| Compound | Space group | Case | Functional | Calculated smallest direct gap [eV] | measured |
|---|---|---|---|---|---|
| monoclinic MgGeN2 (magnesium germanium nitride) | P2_1/c | biaxially strained by -1% in the (010) plane | GGA-PBEsol | 2.419 | MgGeN2 (Pna21): band gap = 4.28 eV (film, optical transmittance) |
| wurtzite boron phosphide | P6_3mc | - | SCAN | 3.075 | BP (F-43m): smallest direct gap = 4.25 eV (film, photo- and electroreflectance) |
| rhombohedral Li16N8OTa2 | R-3 | - | GGA-PBE | 3.502 | - |
| tetragonal GaPO4 (gallium phosphate) | I-4 | - | GGA-PBE | 4.857 | GaPO4 (P3121): band gap = 7.1 eV |
| rhombohedral ordered Sc0.5Ga0.5N | R-3m | - | HSEsol+SOC | 3.964 | - |
| tetragonal KHF2 (potassium bifluoride) | I4/mcm | ε_[100] = -0.75%, uniaxial | HSE06@PBE | 9.816 | - |
| Cd2SSe | P3m1 | at 0.5 GPa | GGA-PBEsol | 0.676 | - |
| Sr2ZnMoO6 | Fm-3m | -1% biaxial strain in the (110) plane | GGA-PBE | 2.344 | - |
| zinc-blende AlP | F-43m | +3% uniaxial strain along [001], other dimensions held | HSE06@PBE | 3.824 | unstrained AlP (zincblende, F-43m): smallest direct gap = 3.62 eV (298 K) |
| perovskite cesium cadmium fluoride | - | - | HSE06@PBE | 6.338 | - |
| hexagonal lithium sodium copper selenide LiNa2CuSe2 | P-6m2 | biaxially strained by +0.5% in the (0001) plane | PBEsol0 | 2.150 | - |
| trigonal scandium indium gallium oxide Sc2InGaO6 | P-3m1 | biaxially strained by +1% in the (0001) plane | r2SCAN0 | 4.697 | - |
| lonsdaleite (carbon) | P6_3/mmc | - | HSE06@PBE | 6.316 | C (Fd-3m): smallest direct gap = 7.3 eV (ultraviolet reflectance with Kramers-Kronig analysis) |
| trigonal AsNaSeTe | P3m1 | - | HSE06 | 0.909 | - |
| Ga2AlAs3 | P3m1 | P3m1 order with 17% unlike pairs | RPBE | 0.682 | - |
| cubic B4PSb3 | P-43m | - | LDA+SOC | 0.828 | - |